Calculated properties

LiMnO2 (space group I4_1/amd, No. 141); r2SCAN+U+rVV10; E_f: -2.15 eV per atom; vs observed: LiMnO2 (Pmmn): formation enthalpy = -839.4 kJ/mol (powder, 300 K)
SrPb2(PF6)F5 (space group P1, No. 1); HSE06; calculated direct gap Eg^dir: 6.69 eV
Mn2OIBr (space group I4mm); r2SCAN; formation energy ΔEcp relative to the most competing phases: 83 meV per atom
Sr2CuO2(OH)2 (space group C2/m); r2SCAN; calculated band-gap energy: 0.00 eV
cubic SrCuO3; r2SCAN; density ρ: 5.88 g/cc; E_coh: 4.37 eV per atom; density of states at the Fermi level: 0.51 per eV per atom
PdTlPb (space group P4/mbm, No. 127), spin polarisation off; r2SCAN+rVV10; E_f: -0.20 eV per atom
ZrRh (space group Pnma, No. 62); the RPA on formation and cohesion (on PBEsol's orbitals) (remark: from hcp Zr); ΔEf^RPA: -0.82 eV per atom
RbPdAuCl4 (space group C2/m); r2SCAN; magnetization M: 0.00 μB/atom
Nd3CoNi2Ga3 (space group P-62m, No. 189); PBE; bulk elastic modulus: 83 GPa
BaYMn2O5 (space group P4/nmm, No. 129); r2SCAN+U; maximum atomic magnetic moment μ_max: 3.88 Bohr magnetons; net magnetization: 0.00 T; spin polarization ratio at the Fermi energy (absolute value): 0.0 %; energetic preference for ferromagnetism over the lowest-lying alternative ordering: -76 meV per magnetic atom; vs observed: ordered moment = 2.91 μB (for Mn, powder neutron diffraction), saturation moment per atom = 0.1056 μB (powder, magnetization)
RbTcCl5 (space group C2/c, No. 15); r2SCAN+rVV10; magnetization M: 0.00 μB/atom
Cs2NiSe2 (space group P-1, No. 2); r2SCAN+rVV10; magnetization M: 0.00 μB/atom
PdO2 (space group P6_3mc, No. 186), start: r²SCAN; GW (G0W0@r2SCAN); calculated band-gap energy: 2.08 eV
Sr2MgIrO6 (space group I4/m, No. 87); r2SCAN; density ρ: 6.60 g/cc; E_coh: 5.27 eV per atom
LaH2Br (space group R-3m, No. 166); G0W0@r2SCAN, before the exciton; calculated Eg (G0W0, no excitonic correction): 4.14 eV
Rb3VF6 (space group R-3m, No. 166); r2SCAN+U; E_f: -3.14 eV per atom